Computed values

At the DFT (PBE) level, AgNiCu2Al4 (Pmmm) (+3% biaxial strain in the (001) plane) shows a first-shell Ag bond distance (max.) of 3.088 Å and an out-of-plane strain ε_⊥ for the (001) orientation of -4.341 %.
At the DFT (PBEsol) level, K3As (P63/mmc) (lattice fixed to that of K3P) shows an avg. NN distance r_NN of 3.277 Å and a mean As-site bond distance (CN = 11) of 3.486 Å.
According to DFT (PBEsol), an atomically thin sheet of BiSb3Se3Te3 has a harmonic average of the effective mass of holes over crystal directions of 0.448 m_0.
At the DFT (PBE) level, an atomically thin sheet of GeSSe (lattice fixed to that of SnSSe) shows an electron affinity (EA) of 6.05 eV.
According to optB88-vdW, W4S3Se2Te3 (Pm) (-1.5% biaxial strain in the (001) plane) has a cell volume per atom of 23.2 Å3/atom.
According to MS2, NiSi (Pmmn) has a cell volume per atom of 11.3 Å3/atom. As measured, NiSi (Pnma) has a volume of 12.15 Å³/atom (diffraction).
At the MACE-MPA-0 (machine-learned potential) level, ZrLa2MgO6 (P21/c) (+1.5% strain along [100], no Poisson relaxation) shows a strain energy per atom of 2.349 meV per atom and a uniaxial stress (tension positive) of 3.655 GPa.
According to PBE+D3(BJ), Mo2S3Te (Imm2) (at 4 GPa) has a computed smallest direct gap of 0.828 eV.
At the PET-OMat-S (machine-learned potential) level, Zr2NCl (P-6m2) shows a minimum optical phonon frequency ω_min at the Γ point (imaginary modes negative) of 114.7 cm⁻¹.
At the DFT (PBEsol) level, MnTe (P63/mmc) (+3.6% biaxial strain in the (0001) plane, other dimensions held) shows a magnetization M of 0.00 μB per atom.
According to DFT (PBE), V4P (Pm-3m) (remark: doubtful) has an enthalpy of formation of 0.37 eV atom⁻¹.
At the DFT (PBEsol) level, Y2O2Te (I4/mmm) shows a volumetric mass density of 6.022 g cm⁻³, an avg. NN distance r_NN of 2.459 Å, a length of lattice vector a of 3.889 Å, a lattice parameter c of 12.30 Å and a mean Y-site bond distance (CN = 4) of 2.223 Å.